Computed values

Cu2HgZrS2Te2 (space group C2, #5), -2.25% uniaxial strain along [001], other dimensions held / revPBE0 / theoretical band gap: 1.7 eV
RuNi6Cu (space group P4/mmm, #123) / HSE12 (remark: doubtful: it relaxed to a cell whose proportions differ from the given one's by over 8%) / theoretical band gap: 0.0 eV
NaBaHgBi (space group F-43m) / r2SCAN / hole mass (harmonic mean over directions): 1.317 m_e
Mo3Ru4Ti (space group I4/mmm) / PBEsol / bulk modulus: 274 GPa
Hg2Zn4S2Te3Se (space group Cm, #8) / r2SCAN / lattice constant a: 22.04 Å / lattice constant b: 4.214 Å / lattice constant c: 7.283 Å / density: 6.181 g/cm³ / mean distance to the nearest neighbour: 2.486 Å / β of the conventional cell: 109.2 °
HfTiRhAg3 (space group P4mm, #99) / PBEsol / theoretical band gap: 0.0 eV
2H-tungsten(IV) telluride, at 3 GPa / DD-RSH-CAM / theoretical band gap: 1.0 eV [observed: WTe2 (1T' monolayer, Pmn21): band gap = 0.06 eV (monolayer, film, doped, ARPES)]
SbAlO3 (space group Cm) / HSE06 / onset of strong absorption (10 per μm): 4.707 eV / reflectance at 589 nm: 12.11 % / refractive index at 589 nm: 2.067 / extinction coefficient at 589 nm: 0.000 / refractive index at 193 nm: 2.408 / extinction coefficient at 193 nm: 0.594
NaO (space group Cmce) / LDA / hole mass (harmonic mean over directions): 2.646 m_e / shear modulus (Hill average): 30.42 GPa / Young's modulus (Hill average): 78.00 GPa / Poisson's ratio (Hill average): 0.282 / longitudinal speed of sound in a polycrystal: 6.136 km/s
wurtz-stannite CZGeSe, +1.6% biaxial strain in the (100) plane / r2SCAN / volume: 22 Å³/atom [observed: unstrained Cu2ZnGeSe4 (I-42m): volume = 21.73 Å³/atom (diffraction)]
MnRuIr4 (space group P2/m, #10) / rev-vdW-DF2 / theoretical band gap: 0.0 eV
MgPt2Ga (space group Fm-3m, #225) / LDA / formation energy: -0.7 eV/atom
B20 ruthenium monosilicide, +1.5% biaxial strain in the (111) plane / PBEsol+DMFT / largest lasting moment of a d shell in the paramagnet: 0.046 μB / largest instantaneous moment of a d shell: 1.425 μB
Ge4SPoTe2 (space group Fmm2, #42), +0.8% biaxial strain in the (001) plane / PBEsol / energy relative to the unstrained cell: 1.018 meV/atom / mean in-plane stress, positive in tension: 0.853 GPa
Be2HgZnTeSe3 (space group Cm) / r2SCAN / theoretical smallest direct gap: 0.988 eV
Sc2CoAlGe (space group C2/m, #12) / PBEsol / density of states within about 0.2 eV of the Fermi level: 0.708 states/eV per atom